Computed values

Q: What does PBEsol give for the orthorhombic GeSiO₄ (0 1 0) surface [Cmmm, orthorhombic] (9.2 Å slab)?
A: The ionization potential is 7.6 eV.

Q: What does r2SCAN give for HfZr2TiSi4 [Pm]?
A: The formation energy is -0.9 eV per atom.

Q: What does PBE give for the rhombohedral AgAu (10-10) surface [R-3m, rhombohedral] (5.9 Å slab)?
A: The work function is 4.7 eV.

Task: estimate the PBE+D3 result for trigonal Li₃Na₃Sb₂ [P3m1, trigonal] (remark: doubtful: it includes the strain energy of another functional's geometry).
Answer: formation energy -0.5 eV per atom

Q: What does PBEsol give for the (11-20) surface of PbSiGe2 [R3m] (6.2 Å film)?
A: The density of states within about 0.2 eV of the Fermi level is 0.546 states/eV per atom.

Task: estimate the PW91 result for the S_{I} defect in tetragonal Rb₂BrI [P4/mmm, tetragonal] (site fraction 1/8).
Answer: net spin moment of the cell 1 μB and largest spin moment on one atom 0.914 μB

Task: estimate the PBE0@PBE result for monoclinic AlGaO₃.
Answer: theoretical widest gap near the Fermi level 5.912 eV and theoretical gap between filled and empty levels 5.912 eV
Experiment gives AlGaO3 (alloy, R-3c) a band gap of 6.45 eV (film, XPS energy-loss onset).

Task: estimate the PBEsol result for the trigonal ZnHgMgTe₃ (11-20) surface [P3m1, trigonal] (9.0 Å slab).
Answer: ionization potential 5.3 eV

Q: What does PBE+D3(BJ) give for a two-dimensional structure of monoclinic Ga₂In₄TeSe₅ [Cm, monoclinic] (layer count 2)?
A: The cleavage energy is 0.3 J/m².

Q: What does PBE give for a (1 0 0) slab of khatyrkite (CuAl₂) (9.1 Å slab)?
A: The density of states within about 0.2 eV of the Fermi level is 0.380 states/eV per atom.

Task: estimate the LDA result for a two-dimensional structure of Bi2Te3-type diindium tritelluride (layer count 3) (remark: doubtful).
Answer: density of states within about 0.2 eV of the Fermi level 0.337 states/eV per atom

Task: estimate the PBEsol result for the W_{Mo} defect in cubic molybdenum [Im-3m, cubic] (doped with 12.5% tungsten).
Answer: lattice constant a 3.134 Å, mean distance from the doped site to its 8 nearest neighbours 2.714 Å and change in volume per atom 0.293 %

Q: What does HSE06@PBE give for a two-dimensional structure of monoclinic palladium selenite [P2₁/m, monoclinic] (layer count 2)?
A: The ionization potential is 6.3 eV.

Task: estimate the r2SCAN result for B-type scandia.
Answer: theoretical widest gap near the Fermi level 4.052 eV and theoretical gap between filled and empty levels 4.052 eV
Experiment gives Sc2O3 (bixbyite, Ia-3) a band gap of 6.3 eV.

Task: estimate the LDA result for a two-dimensional structure of trigonal GeSSe [P3m1, trigonal] (1-layer) (remark: doubtful).
Answer: work function 5.8 eV

Q: What does HSE06 give for a two-dimensional structure of In₂Sb₂Te₅Se (remark: doubtful)?
A: The electron affinity is 4.3 eV.

Task: estimate the PBE result for the bcc iron (0 0 1) surface (21.2 Å slab).
Answer: density of states within about 0.2 eV of the Fermi level 1.045 states/eV per atom, spin polarisation near the Fermi level 10.32 % and largest spin moment on one atom 2.940 μB

Task: estimate the PBE+D3 result for the B1 lithium chloride (1 1 0) surface (3.6 Å slab).
Answer: ionization potential 7.2 eV

Q: What does PBE give for tetragonal Al₂CaSrO₆ [P4/mmm, tetragonal] (remark: doubtful)?
A: The density of states within about 0.4 eV of the Fermi level is 0.603 states/eV per atom.

Task: estimate the PBE+D4 result for the monoclinic Hg₃Cd₂Se₂Te₃ (0 1 0) surface [Cm, monoclinic] (4.6 Å slab) (remark: doubtful: it includes the strain energy of another functional's geometry).
Answer: surface energy 0.3 J/m²

Q: What does PBE give for the O_{N} defect in a sheet of boron nitride (site fraction 1/16) (remark: doubtful)?
A: The work function is 1.4 eV.

Q: What does PBEsol give for hcp cobalt [P6₃/mmc, hexagonal] (-1.2% biaxial strain in the (0001) plane)?
A: The lattice constant a is 2.425 Å and the lattice constant c is 3.987 Å.
Experimentally, unstrained Co (α, hcp, P63/mmc) has a = 2.502, c = 4.061 Å (298 K).

Q: What does PBEsol give for tetragonal Ni₆FeMn [P4/mmm, tetragonal] (-2% biaxial strain in the (001) plane)?
A: The lattice constant a is 3.429 Å and the lattice constant c is 7.159 Å.

Q: What does PBEsol give for the orthorhombic Zn₄CdSSe₄ (1 0 0) surface [Imm2, orthorhombic] (6.0 Å slab)?
A: The ionization potential is 5.7 eV.

Q: What does LDA give for the tetragonal PbSnSeTe (1 0 0) surface [P4/nmm, tetragonal] (4.4 Å slab)?
A: The electron affinity is 3.7 eV.

Q: What does PBEsol give for tetragonal BiNa [P4/mmm, tetragonal]?
A: The lattice constant a is 3.400 Å, the lattice constant c is 4.810 Å, the density is 6.929 g/cm³, the mean distance to the nearest neighbour is 3.400 Å and the shortest distance between two atoms is 3.400 Å.
When BiNa (P4/mmm) is measured, a = 3.47, c = 4.81 Å (BiNa type) and the density is 6.65 g/cm³ (X-ray).

Q: What does PBE give for the 2H-silicon carbide (10-10) surface [P6₃mc, hexagonal] (H-capped slab of thickness 8.0 Å)?
A: The ionization potential is 5.0 eV.

Task: estimate the PBE result for monoclinic VTiO₄ [P2₁/m, monoclinic].
Answer: volume 16 Å³ per atom

Q: What does PBE give for orthorhombic VTa₂Si₆ [C222, orthorhombic]?
A: The theoretical band gap is 0.0 eV.

Task: estimate the PBEsol result for rhombohedral Sn₂Au₇RbCs₃ [R3m, rhombohedral].
Answer: formation energy -0.3 eV per atom

Task: estimate the r2SCAN+rVV10 result for a two-dimensional structure of rhombohedral InSbSTe₂ [R3m, rhombohedral] (1-layer) (remark: doubtful).
Answer: ionization potential 5.6 eV

Task: estimate the PBEsol result for trigonal niobium subcarbide [P-3m1, trigonal] (-1% biaxial strain in the (0001) plane).
Answer: density of states within about 0.4 eV of the Fermi level 0.487 states/eV per atom